C20H12FeN8Pt (P-1): calculated and measured properties

### Volume
| source | value | notes |
|---|---|---|
| r²SCAN+rVV10 | 10.8 Å³/atom | calculated |
| experiment | 11.27 Å³/atom | 200 K, diffraction |